Computed values

Q: What does PBEsol give for the (101) cupric oxide surface (P4_2/mmc, tetragonal) (5.1 Å film)?
A: The mean distance to the nearest neighbour is 1.837 Å, the distance between the film's outermost nuclei is 3.486 Å and the shortest distance between two atoms is 1.812 Å.

Task: estimate the PBEsol result for the (001) HZO surface (P2_1, monoclinic) (15.6 Å film).
Answer: ionization potential 4.53 eV

Q: What does PBE give for the (110) AlCuTi2 surface (Pmmm, orthorhombic) (7.0 Å film)?
A: The work function is 4.27 eV.

Task: estimate the MS2 result for O8SnTi3 (P3m1, trigonal) (remark: doubtful: it includes the strain energy of another functional's geometry).
Answer: formation energy -2.64 eV per atom

Task: estimate the PBE0@PBE result for the (100) lithium cyanamide surface (I4/mmm, tetragonal) (3.7 Å film).
Answer: calculated smallest direct gap 5.298 eV

Task: estimate the PBEsol result for Al3InSb3N (R3m).
Answer: formation energy -0.09 eV per atom

Task: estimate the r2SCAN result for a sheet of TiMoTe4 (C2/m) (2 layers).
Answer: calculated band gap 0.00 eV

Task: estimate the PBE result for the point defect V_Ga⁰ in gallium phosphide (32-atom cell).
Answer: mean outward shift of the defect site's first shell of neighbours -0.097 Å and largest shift of a host atom 0.097 Å

Experimentally, LiI (P63mc) has an optical gap of 6.12 eV (film, exciton spectrum).
Task: estimate the PBE+D2 result for the (10-10) lithium iodide surface (P6_3mc, hexagonal) (15.8 Å film).
Answer: calculated band gap 4.36 eV

Task: estimate the RPBE result for the (100) PbFCl-type BaFI surface (6.9 Å film).
Answer: calculated smallest direct gap 3.116 eV

Task: estimate the LDA result for AsGa4PSb2 (P-42m, tetragonal).
Answer: highest zone-centre vibration of the computed cell 324.9 cm⁻¹ and energy of mixing from Ga4As3P and Ga4Sb3P in the P-43m structure 18.08 meV/atom

Task: estimate the PBEsol result for the point defect V_In⁰ (site 2 of 2) in Ga2InSb3 (P1, triclinic) (24-atom cell, from the pure elements).
Answer: formation energy 1.79 eV

Q: What does PBE give for the point defect Co_Fe in marcasite-type iron diselenide (1 in 8) (remark: doubtful: it includes the strain energy of another functional's geometry)?
A: The substitution energy is 0.18 eV.

Task: estimate the r2SCAN+rVV10 result for P substituting for Se (next to 3 Hf) in HfZrS2Se2 (P3m1) (1 in 8).
Answer: calculated widest gap near the Fermi level 0.298 eV and calculated gap between filled and empty levels 0.000 eV

Task: estimate the PBE result for the point defect V_Hf⁰ in C2HfTa (P-6m2, hexagonal) (32-atom cell, from the pure elements) (remark: doubtful).
Answer: formation energy 6.54 eV

Q: What does r2SCAN+rVV10 give for a sheet of MoSeTe (remark: doubtful)?
A: The electron affinity is 4.37 eV.

Task: estimate the PBEsol+D3(BJ)-ATM result for Al3GaN4 (P-43m, cubic).
Answer: mean electronic relative permittivity 4.893

Q: What does PBEsol give for CdMg2O6Zn3 (P3m1, trigonal)?
A: The calculated widest gap near the Fermi level is 1.318 eV and the calculated gap between filled and empty levels is 1.318 eV.

Task: estimate the PBEsol result for CaHf2MgP4 (P4/mmm, tetragonal) (remark: doubtful).
Answer: density of states within about 0.4 eV of the Fermi level 0.251 states/eV per atom

Task: estimate the revPBE+D3(BJ) result for the (110) surface of chalcopyrite MgSiAs2 (I-42d) (10.5 Å film).
Answer: ionization potential 4.94 eV

Task: estimate the PET-OMat-S (machine-learned potential) result for Cd2Mg5Se7 (Immm, orthorhombic).
Answer: formation energy -1.01 eV per atom

Task: estimate the SevenNet-0 (machine-learned potential) result for NiPt3S4 (Pmmm, orthorhombic).
Answer: shear modulus (Hill average) 21.05 GPa, Young's modulus (Hill average) 59.55 GPa, Poisson's ratio (Hill average) 0.414, longitudinal speed of sound in a polycrystal 4.061 km/s, transverse speed of sound in a polycrystal 1.554 km/s and elastic Debye temperature 198.8 K

Q: What does vdW-DF-cx give for the (11-20) AgAl2CuO4 surface (P-6m2, hexagonal) (4.4 Å film)?
A: The electron affinity is 3.77 eV.

Task: estimate the PBEsol result for the point defect C_N (site 2 of 4) in GeN4Si2 (P2_1/m, monoclinic) (12.5% C).
Answer: net spin moment of the cell 0.991 μB and largest spin moment on one atom 0.529 μB

Task: estimate the PBE result for the (110) B2 CoFe surface (Pm-3m, cubic) (12.1 Å film).
Answer: net magnetic moment 2.25 μB per atom

Task: estimate the PBEsol result for a neutral N vacancy (2-fold site) in Na2LiN3O6 (Cm) (24-atom cell, from the pure elements).
Answer: formation energy 1.46 eV

Q: What does PET-OMAD-S (machine-learned potential) give for AgCo4CuNa2O8 (P-1, triclinic)?
A: The shear modulus (Hill average) is 46.36 GPa, the Young's modulus (Hill average) is 124.4 GPa, the highest zone-centre vibration of the computed cell is 583.3 cm⁻¹, the energy of mixing from NaAgCo2O4 and NaCuCo2O4 in the C2/m structure is 9.187 meV/atom, the Poisson's ratio (Hill average) is 0.342 and the longitudinal speed of sound in a polycrystal is 5.539 km/s.

Q: What does PET-OMat-S (machine-learned potential) give for HfZrCrN3 (I4mm)?
A: The formation energy is -1.34 eV per atom.

Q: What does PBEsol give for the point defect V_As⁰ (3-fold site) in As2BIn (P3m1, trigonal) (36-atom cell)?
A: The mean outward shift of the defect site's first shell of neighbours is 0.144 Å and the largest shift of a host atom is 2.752 Å.

Q: What does r2SCAN+D3(BJ) give for the point defect Au_Cu (site 1 of 2) in AgCu3 (P4/mmm, tetragonal) (under -2% of biaxial strain in the (001) plane, 16.7% Au)?
A: The density of states within about 0.4 eV of the Fermi level is 0.270 states/eV per atom.

Q: What does LDA+SOC give for Ba2Pt3Sb3Sr (R32, rhombohedral) (remark: doubtful: it includes the strain energy of another functional's geometry)?
A: The energy of mixing from BaPtSb and SrPtSb in the P-6m2 structure is 10.24 meV/atom.

Task: estimate the rev-vdW-DF2 result for the point defect V_Mo⁰ in MoNbSe2Te2 (P-6m2, hexagonal) (24-atom cell).
Answer: density of states within about 0.4 eV of the Fermi level 0.672 states/eV per atom